First-principles data

In4S2Se3 (space group C2/m) by r²SCANh → theoretical band gap 0.49 eV
BaMgSi (space group P4/nmm), (001)-oriented surface by DFT-r2SCAN → adsorption energy of whole NH3 in r2SCAN -0.48 eV
orthorhombic GeMgN2 (space group Pna2_1), (210)-oriented surface by DFT-r2SCAN → surface energy 2.01 J/m²
Zr2V6Sb9 (space group P4/nmm) by DFT-r2SCAN → net moment 0.00 μB per atom
Nb13Ti3 (space group Amm2), (100)-oriented surface by DFT-r2SCAN → surface energy 2.23 J/m²
Hf2La2O7 pyrochlore, point defect Na(i) by the study of a defect (r²SCAN, against HSE06's band edges) → defect's formation energy in mid-gap, under the growth that favours it 0.54 eV, mid-gap cost of interstitial Na from its element 0.54 eV
ordered Hg0.4Cd0.4Zn0.2Te (space group I-4m2), point defect Ag(i) by r²SCAN+rVV10 (remark: may include the filling of a band) → binding energy of one added Ag atom -1.37 eV
IPrRh (space group P-3m1) by DFT-HSE06 (remark: 4f levels left out) → theoretical band gap 0.00 eV
LaPd3Pt2 (space group Cmmm) by DFT (LDA) → energy of formation -0.66 eV per atom
C4Hf2Ti3 (space group C2/m), (001)-oriented surface by the study of adsorption in BEEF-vdW (on RPBE's structures) → spread of the adsorption energy of H over BEEF-vdW's ensemble 0.08 eV
C2N2NiS2 (space group C2/m) by r²SCAN+rVV10 → largest atomic moment 1.46 μB, magnetisation 0.00 T, lead of parallel spins over the best other order -4 meV per magnetic atom [lab value: ordered moment = 1.75 μB (for Ni, 1.5 K, neutron powder diffraction)]
Pb2Se5 (space group P1) by r²SCAN+rVV10 → density 6.95 g/cm³, energy above competing phases 88 meV/atom, cohesive energy 3.11 eV/atom
CMg2Sc2 (space group P-3m1) by DFT-r2SCAN → volume 20.1 Å³ per atom
Cu4MnPd3 (space group P4/mmm) by DFT-r2SCAN → net moment 0.56 μB per atom
Pd3W (space group I4/mmm), (213)-oriented surface by DFT-r2SCAN → surface energy 2.25 J/m²
ordered MgSe0.5S0.5 (space group P-4m2) by DD-RSH-CAM with spin-orbit coupling → theoretical band gap 4.71 eV
Al2GaMn3 (space group Cmmm) by DFT-r2SCAN → bulk modulus 100 GPa
Ga2TiZn (space group P4/mmm), (212)-oriented surface by DFT-r2SCAN → work function 4.27 eV
Al2Hf3Pd3 (space group P6_3/mcm), (11-22)-oriented surface by DFT-r2SCAN → work function 4.09 eV
B2 ZrCo (space group Pm-3m), neutral Co vacancy by DFT-r2SCAN → energy of a vacancy of the most electronegative element 1.63 eV, change of the net moment by a vacancy -2.45 μB
Ag4F5Na (space group I4/m) by r²SCAN+rVV10 → volume 13.4 Å³ per atom
InSiTe3 (space group R-3) by HSE06+D3 → energy of formation -0.28 eV per atom
Ag7CaO28P8 (space group C2) by DFT-r2SCAN (remark: the magnetic order is undecided) → largest atomic moment 0.46 μB, magnetisation 0.02 T
Li4Mn2O10Si3 (space group C2/c) by r²SCAN+U → largest atomic moment 4.17 μB, magnetisation 0.00 T, lead of parallel spins over the best other order -2 meV per magnetic atom
YFeGe2O7 (space group C2/m) by r²SCAN+U → density 4.90 g/cm³, energy above competing phases 24 meV/atom
famatinite-type Cu3SbSe4, (112)-oriented surface by RPA, on RPBE's structures → adsorption energy of OH in the RPA 0.71 eV
ordered Mg0.25Cd0.75Te (space group Amm2), (124)-oriented surface by r²SCAN+rVV10 → surface energy 0.40 J/m²
GaAsSe (space group Pnma), start: r²SCAN by GW (G₀W₀@r²SCAN) → theoretical band gap 1.93 eV
MoPt7S8Sn8 (space group P1) by DFT-HSE06 → theoretical band gap 0.66 eV
CaFe3O5 (space group Cmcm) by DFT-HSE06 → theoretical least direct gap 0.98 eV
Ge4Se9 (space group Pca2_1), (101)-oriented surface by r²SCAN+rVV10 → surface energy 0.38 J/m²
HfNbC (space group Pmn21), interstitial N by DFT-r2SCAN → binding energy of one added N atom 2.90 eV, volume that one added N atom takes up -1.3 Å³, change of the cell's net moment with one N atom added 0.00 μB